First-principles data

formula  symmetry  system  theory  remark  result  observed
Nb2HfC3  Immm  -  r2SCAN meta-GGA  -  mass per unit volume 9.537 g/cm3; mean nearest-neighbour (NN) spacing 2.259 Å; a-axis lattice constant 3.204 Å; b lattice parameter 4.531 Å; lattice constant c 9.605 Å; average of the 6 shortest interatomic distances from the Hf site 2.274 Å  -
PtNO2F6  Cmmm  at a pressure of 2 GPa  r2SCAN meta-GGA  -  DOS within ~0.2 eV of E_F 0.516 states/eV per atom; spin polarization near E_F -93.74 %; maximum site-projected spin moment 0.417 μ_B  -
ordered Mg0.5Cd0.5Se  Pmn21  -  B3PW91  -  average volume per atom 25.8 Å³/atom  -
MgY4Se7  Cm  [010] axis strained uniaxially by +2%  AM05  -  calculated smallest direct gap 1.145 eV  -
CuC2N3  Cmcm  +2% (001) biaxial strain, out-of-plane dimension fixed  vdW-DF3-opt1  doubtful: it relaxed to a cell whose proportions differ from the given one's by over 8%  energy relative to the unstrained structure 0.135 meV per atom; mean in-plane normal stress in the tension-positive convention 0.622 GPa  -
Cu2In  C2/c  -1.2% equibiaxial strain in (010)  CHGNet 0.3.0 (machine-learned potential)  -  softest optical mode frequency at q = 0 (negative if unstable) 33.60 cm^-1  -
ordered Sc0.25In0.25Al0.5N  R3m  -  vdW-DF-cx  doubtful: it includes the strain energy of another functional's geometry  formation energy -1.28 eV/atom  -
luzonite (Cu3AsS4)  -  [100] axis strained uniaxially by +3%  r2SCAN+rVV10  -  average volume per atom 18.0 Å³/atom  unstrained Cu3AsS4 (Pmn21): volume = 18.27 Å³/atom (diffraction)
HfV3P2  I4mm  -1.5% biaxial strain in the (110) plane  r2SCAN meta-GGA  without LO-TO splitting  top zone-centre optical mode 445 cm^-1  -
ScHfMo4  F-43m  at 2.5 GPa  r2SCAN meta-GGA  -  a-axis lattice constant 7.522 Å; mass per unit volume 9.476 g/cm3; mean nearest-neighbour (NN) spacing 2.810 Å; minimum distance from Sc to its nearest neighbors 3.118 Å; maximum distance from Sc to its first-shell neighbors 3.257 Å; volumetric strain -1.296 %  -
LuInSi2O7  C2  -  MGGAC  -  calculated smallest direct gap 4.605 eV  -
ordered Zn0.2Cd0.8Se0.2Te0.8  Imm2  -  HSE06 hybrid DFT  -  softest optical mode frequency at q = 0 (negative if unstable) 31.36 cm^-1  -